Crystal	Space group	System	measured	Functional	Remark	Result
SnCoO₂	P6₃/mmc	same cell size and shape as CrSnO₂	-	HISS	without LO-TO splitting	ω_max(Γ) 593 1/cm
SO₂	Aea2	-	-	r²SCAN+D4	-	calculated direct band gap 3.614 eV
MnMgC₂O₆	R3̄	ε_biax = -1.5% in the (101̄0) plane, all other strains zero	-	M08-SO	-	maximum spin magnetic moment on a single atom 4.592 μB
TlAgTe	P6̄m2	-	TlAgTe (Pnma): formation enthalpy = -63.6 kJ/mol (298 K, EMF)	r2SCAN	-	E_form -0.24 eV per atom
Sn₂ZnBeP₂As₂	P1	-	-	HSE06	-	density ρ 4.848 g/cc; average nearest-neighbor distance 2.324 angstrom; length of lattice vector a 5.626 angstrom; b 5.627 angstrom; cell length c 6.912 angstrom; Sn-site bond length averaged over the 4 nearest neighbours 2.565 angstrom
Hg₃La₂Ca	P4/mmm	-	-	r2SCAN	without LO-TO splitting	ω_max(Γ) 153 1/cm
SnO₂	Ibam	-	SnO2 (rutile, P42/mnm): formation enthalpy = -138.8 kcal/mol	r²SCAN+D3(BJ)-ATM	-	E_form -1.54 eV per atom
AlB2-type TaB₂	P6/mmm	-	-	PBEsol	-	electronic mean free path at room temperature 6.629 nm
MgBa₂Se₂I₂	I4/mmm	same cell size and shape as Ba₂MgS₂I₂	-	r2SCAN	without LO-TO splitting	ω_max(Γ) 360 1/cm
SnPt₂Rh	P4/mmm	+2.4% [110] uniaxial strain	-	r2SCAN	without LO-TO splitting	ω_max(Γ) 198 1/cm
ε-SnAg₃	-	biaxially strained by +1% in the (001) plane	unstrained SnAg3 (Pmmn): volume = 18.49 Å³/atom (diffraction)	r2SCAN	-	volume per atom 19.0 Å³ per atom
BiSnCdSb	I2₁2₁2₁	-	-	vdW-DF-C09	doubtful: it includes the strain energy of another functional's geometry	E_form 0.12 eV per atom
Z-phase TaCrN	P4/nmm	-0.75% biaxial strain in the (001) plane	-	r2SCAN	without LO-TO splitting	ω_max(Γ) 611 1/cm
B₄P₂BiSb	P4̄m2	-	-	optB86b-vdW	without LO-TO splitting	ω_max(Γ) 689 1/cm
Zn₂CdMgS₄	I4̄2m	+1.5% [110] uniaxial strain, lateral dimensions fixed	-	rMS-RPBEl	-	E_strain 1.736 meV/atom; uniaxial stress (tension positive) 1.683 GPa
Ca2O2Cl3	C2/m	-1% uniaxial strain along [100]	-	r2SCAN	without LO-TO splitting	ω_max(Γ) 1157 1/cm
LiTaRuGe	F-43m	-	-	PBEsol	-	elastic modulus C44 125.8 GPa; Poisson's ratio (Voigt–Reuss–Hill average) 0.303; longitudinal sound speed in the polycrystalline material 5.320 km s⁻¹; aggregate shear-wave velocity VS 2.830 km s⁻¹; Debye characteristic temperature from elastic data 391.9 K
Bi₂ScNaO₆	R3	biaxially strained by +1.5% in the (0001) plane	-	r²SCAN+D3(BJ)	without LO-TO splitting	ω_max(Γ) 557 1/cm
Au₂Tl₂Se₃S	Amm2	+2.4% [010] uniaxial strain, lateral dimensions fixed	-	AM05	-	D(E) averaged from about 0.2 eV below to about 0.2 eV above EF 0.067 states/eV per atom
ZnAuPt	I4mm	-	-	HSE06	-	calculated bandgap energy 0.00 eV
Sc₂Ba₃O₇	I4/mmm	-	-	LDA	-	volume per atom 14.9 Å³ per atom
PbSiGe₂	Pmm2	same cell size and shape as SnSiGe₂	-	HISS	doubtful	calculated direct band gap 0.348 eV
ZnSc₃	I4/mmm	-	-	PBEsol	-	D(E) averaged from about 0.2 eV below to about 0.2 eV above EF 1.629 states/eV per atom; Fermi velocity averaged over the Fermi surface 1.777 10⁵ m/s; direction-averaged Drude plasma frequency 3.236 eV; in-plane Drude plasma frequency 3.042 eV; c-axis Drude plasma frequency 3.594 eV; mean ρ0 × λ over crystal directions 10.88 10⁻¹⁶ Ω m²
V2Ru	P-3m1	-	-	optB88-vdW	-	volume per atom 13.5 Å³ per atom